Computed values

zinc-blende boron nitride, under uniaxial strain of -3% in the [111] direction; GFN1-xTB (tight binding); volume per atom 5.7 Å3/atom [measured: unstrained BN (F-43m): volume 5.91 Å³/atom (diffraction)]
lonsdaleite (carbon), at p = 8 GPa; PET-MAD-S 1.6+D3(BJ) (machine-learned potential); volume per atom 5.5 Å3/atom [measured: C (P63/mmc) at ambient pressure: volume 5.66 Å³/atom (diffraction)]
NbLi4O4 [#87], under uniaxial strain of +1% in the [100] direction; PBE; volume per atom 10.9 Å3/atom
InAuLa [#189]; PET-MAD-S 1.6 (machine-learned potential); volume per atom 25.4 Å3/atom [measured: volume 24.79 Å³/atom (diffraction)]
Pt3PdGeSi3 [Pm], -2% uniaxial strain along [100]; LDA; volume per atom 14.8 Å3/atom
Al2In3P5 [#160], under uniaxial strain of +0.8% in the [0001] direction; GFN1-xTB (tight binding); volume per atom 24.5 Å3/atom
NiCu2Ag [P4/mmm]; r²SCAN; volume per atom 12.6 Å3/atom
MoP (molybdenum phosphide) [#187]; PBEsol; volume per atom 14.1 Å3/atom [measured: volume 14.35 Å³/atom (diffraction)]
NiFe5O8 [#166]; PBEsol (remark: not the ground state); volume per atom 10.3 Å3/atom
Fe6Al2SnSi3 [P3m1]; PBE; volume per atom 14.2 Å3/atom
HfNbAlC [P63mc]; MACE-MPA-0 (machine-learned potential); volume per atom 15.8 Å3/atom
SiGe [#6]; PBEsol; volume per atom 21.3 Å3/atom
FePt (iron platinum) [#221]; PW91 (remark: not the ground state); volume per atom 14.5 Å3/atom [measured: FePt (P4/mmm): volume 13.70 Å³/atom (diffraction)]
MoWS4 [#187], biaxially strained by +3% in the (0001) plane; GFN1-xTB (tight binding) (remark: doubtful: it relaxed to a cell whose proportions differ from the given one's by over 8%); volume per atom 18.2 Å3/atom
InTaS2 [#187], under uniaxial strain of +1.5% in the [1-100] direction; PBE; volume per atom 21.8 Å3/atom
SnZrCo2H6 [#38], biaxially strained by -1.6% in the (001) plane; PET-OMat-S (machine-learned potential); volume per atom 8.6 Å3/atom